Computed values

Ga2TiO5 (space group Cmcm, #63) was studied in HSE, where its computed E_g^dir equals 4.78 eV, its computed band gap with SOC equals 4.68 eV, its volumetric mass density equals 5.02 g/cm3 and its decomposition energy (negative if stable) equals 40 meV per atom.
Within HSE, Li2TiO3 (space group C2/m, #12) is found to have a computed band gap of 4.82 eV.
In experiments on CaGeO3 (P-1), the formation enthalpy is -2.6642 eV/atom (triclinic, 298 K). Within r2SCANh, CaGeO3 wollastonite (space group P-1, #2) is found to have a ΔE_f of -2.54 eV atom⁻¹.
Within strained cells' stresses (r2SCAN), Ag2MgGeSe4 (space group I-4, #82) is found to have a longitudinal (P-wave) modulus fed into AMSET of 70 GPa.
Within HSE, Ba2Sc2(B2O5)(BO3)2 (space group C2/c) is found to have a computed band gap of 5.32 eV.
Ti2Cu (space group I4/mmm) was studied in r²SCAN, where its electrical resistivity of a square nanowire 8 nm wide at room temperature (r2SCAN, with any SOC correction) equals 44.5 uOhm cm, its electron transport relaxation time τ_tr at room temperature (Drude model, r2SCAN, incl. any SOC correction) equals 14.5 fs, its phonon-limited resistivity at 77 K from the Ziman formula (r2SCAN, including any spin-orbit correction) equals 4.19 uOhm cm, its r2SCAN plasma energy including any spin-orbit correction equals 3.55 eV, its r2SCAN phonon-limited temperature coefficient of resistivity α at room temperature with any correction for spin-orbit coupling equals 0.366 % per K and its ρ_max/ρ_min over directions (r2SCAN, SOC-corrected where applicable) equals 1.13.
CaGeTe2 (space group R-3m, #166) was studied in HSE, where its average volume per atom equals 29.8 Å³/atom.
the Cu2HgSnTe4 (1 0 2) surface (space group I-42m, #121) was studied in r2SCAN+rVV10, where its surface energy equals 0.47 J m⁻².
Within r2SCAN+rVV10, MgAg3Sn (space group Cmcm, #63) is found to have a bulk modulus B of 84 GPa.
Al2GeTe (space group I-42d, #122) was studied in r2SCAN+rVV10, where its volumetric mass density equals 3.98 g/cm3, its decomposition energy (negative if stable) equals -1 meV per atom and its energy of cohesion equals 3.76 eV atom⁻¹.
Within r2SCAN, harmonic, In2Zr3Te6 (space group C2/m, #12) (element: In) is found to have a minimum optical phonon frequency at q = 0 (r2SCAN, imaginary given as negative) of 45 cm⁻¹, an ω_max(Γ) (r2SCAN, no LO-TO splitting) of 222 cm⁻¹, a lowest phonon frequency at cell-doubling wave vectors from r2SCAN (negative values denote imaginary modes) of 28 cm⁻¹, a softest unstable phonon frequency calculated with the r2SCAN functional (negative, or 0 if there is none) of 0 cm⁻¹, a maximum phonon frequency (r2SCAN) of 226 cm⁻¹ and a first moment of the normalized r2SCAN phonon density of states of 99 cm⁻¹.
the Fe3Se4S2 (1 1 -2) surface (space group Pm, #6) (spin-unpolarized) was studied in r²SCAN, where its surface energy equals 0.83 J m⁻².
Bi4Se3S3 (space group Pmc2_1, #26) was studied in r2SCAN+rVV10, where its phonon mean free path at which the normalized cumulative κ_L reaches 0.5 (BTE with r2SCAN, T = 300 K) equals 15.8 nm, its r2SCAN-BTE orientationally averaged lattice thermal conductivity at room temperature in the isotopically pure limit equals 0.99 W/(m K), its 4ph scattering rate Γ_4ph normalised by the total rate for heat-carrying modes at room temperature (BTE with r2SCAN force constants) equals 9.3 % and its r2SCAN Boltzmann-transport lattice thermal conductivity κ_l along the best-conducting direction at room temperature equals 1.66 W/(m K).
In experiments on Ba2MnReO6 (Fm-3m), the saturation moment per atom is 0.391 μB. Ba2MnReO6 (space group Fm-3m) was studied in r²SCAN, where its magnetic moment equals 0.40 Bohr magnetons per atom.
Within r²SCAN, CrRuP (space group Pnma, #62) is found to have a computed band gap of 0.12 eV.
Within r²SCAN, the LaHg2 (0001) surface (space group P6/mmm, #191) is found to have a surface energy of 0.83 J m⁻².